Calculated properties

## KAg2PCl6 (R3)
WC results
theoretical minimum direct band gap: 2.691 eV

## Rh3Ga (Fm-3m, #225)
DFT-PBEsol results
E_form: -0.14 eV atom⁻¹

## In5B2P5As2 (Imm2, #44)
DFT-HSE06 results
theoretical band-gap energy: 0.53 eV

## Ba2IrCuO6 (I4/m, #87)
MACE-MPA-0 (machine-learned potential) results
cell volume per atom: 14.1 A^3/atom

## MgSn3C4N8 (R-3m)
DFT-PBEsol results
lowest q = 0 optical phonon frequency ν_opt (minus sign if imaginary): -134.0 cm^-1

## Hf2VSe4Te2 (P3m1)
rev-vdW-DF2 results
magnetization M: 0.10 Bohr magnetons per atom

## Mg4Hf4Cu3AgZn4 (P-43m, #215)
optB88-vdW results
remark: doubtful
electronic density of states near the Fermi level (within about 0.4 eV): 0.378 states/eV per atom

## SiO2 (C2/m, #12)
DFT-HSE06 results
cell volume per atom: 18.9 A^3/atom
experiment: volume 19.54 Å³/atom (240 K, diffraction)

## MnTeS2 (R-3m), +2% biaxial strain in the (0001) plane
CHGNet 0.3.0 (machine-learned potential) results
strain energy: 2.707 meV per atom
average in-plane stress (tensile positive): 0.964 GPa

## Co2Cu3NiAl6 (Pm, #6), +3% uniaxial strain along [001]
PET-OMat-S (machine-learned potential) results
strain energy: 6.042 meV per atom
σ_uniaxial (tensile > 0): 5.177 GPa

## Ru7Pt (P-6m2, #187)
GFN1-xTB (tight binding) results
cell volume per atom: 14.7 A^3/atom

## SnS2 (R-3m, #166), at 2 GPa
rev-vdW-DF2 results
electron effective mass: 0.37 m_e

## Mg2BeZn2Te5 (I-4m2, #119), -2.4% uniaxial strain along [110]
DFT-PBEsol results
cell volume per atom: 28.5 A^3/atom

## Ga3PBiSb (P3m1, #156)
PBEsol+D3(BJ) results
electronic density of states near the Fermi level (within about 0.2 eV): 0.095 states/eV per atom

## PdAg3Au3In5 (P3m1, #156)
DFT-HSE06 results
cell volume per atom: 21.9 A^3/atom

## ZrPt2Si2 (I4/mmm, #139)
DFT-r2SCAN results
remark: without LO-TO splitting
highest Γ-point phonon frequency: 539 cm^-1

## VPd3 (Pm-3m), spins parallel
DFT-PBEsol results
unit-cell parameter a: 3.837 Å
crystallographic density Dx: 10.88 g/cm^3
average nearest-neighbor distance: 2.713 Å

## CoGa2O6 (Pnnm)
DFT-r2SCAN results
theoretical band-gap energy: 0.00 eV

## Ag2UO4 (Cmmm, #65)
DFT-r2SCAN results
electron effective mass: 4.82 m_e

## Cs2Cd2AsBi (P4mm, #99)
DFT-r2SCAN results
E_form: -0.47 eV atom⁻¹

## Sc4InGaC2 (R-3m)
DFT-r2SCAN results
cell volume per atom: 17.8 A^3/atom

## WV2O6 (C2), spins ferromagnetic
DFT-PBEsol results
unit-cell parameter a: 9.814 Å
lattice constant b: 5.681 Å
lattice parameter c: 6.445 Å
crystallographic density Dx: 3.528 g/cm^3
average nearest-neighbor distance: 1.788 Å
conventional unit cell angle β: 90.18 deg
experiment: WV2O6 (P42/mnm): density 6560 kg/m³

## Sr2AsCl (R-3m, #166)
HISS results
θD from the mean sound velocity: 230.5 K

## La4GeP2Se (Imma, #74)
PET-OMat-S (machine-learned potential) results
compression modulus: 64 GPa

## Rb2Na2Cu2SbP (Pm)
DFT (LDA) results
remark: doubtful: it includes the strain energy of another functional's geometry
E_form: -0.28 eV atom⁻¹

## CaLaIr3Rh (R-3m, #166)
PET-MAD-S 1.6 (machine-learned potential) results
E_form: -0.63 eV atom⁻¹

## CmPd3 (Pm-3m, #221), -1.5% uniaxial strain along [110]
DFT-r2SCAN results
theoretical band-gap energy: 0.00 eV

## PoSe3 (Im-3m, #229)
DFT-HSE06 results
electronic density of states near the Fermi level (within about 0.2 eV): 0.554 states/eV per atom
average Fermi velocity: 13.00 10⁵ m/s

## Nb3Ir (Pm-3n), +2.4% biaxial strain in the (111) plane
vdW-DF2 results
theoretical band-gap energy: 0.00 eV
experiment: unstrained Nb3Ir (A15, Pm-3n): band gap 0 eV (a metal, no gap)

## BaCa2Zn2CdSn (R3m, #160)
DFT (LDA) results
remark: doubtful: it includes the strain energy of another functional's geometry
E_form: -0.34 eV atom⁻¹

## HfTiMo2N2 (Pm, #6)
DFT-HSE06 results
electronic density of states near the Fermi level (within about 0.2 eV): 0.310 states/eV per atom

## LaPd6As (P4/mmm, #123)
DFT-PBEsol results
E_form: -0.47 eV atom⁻¹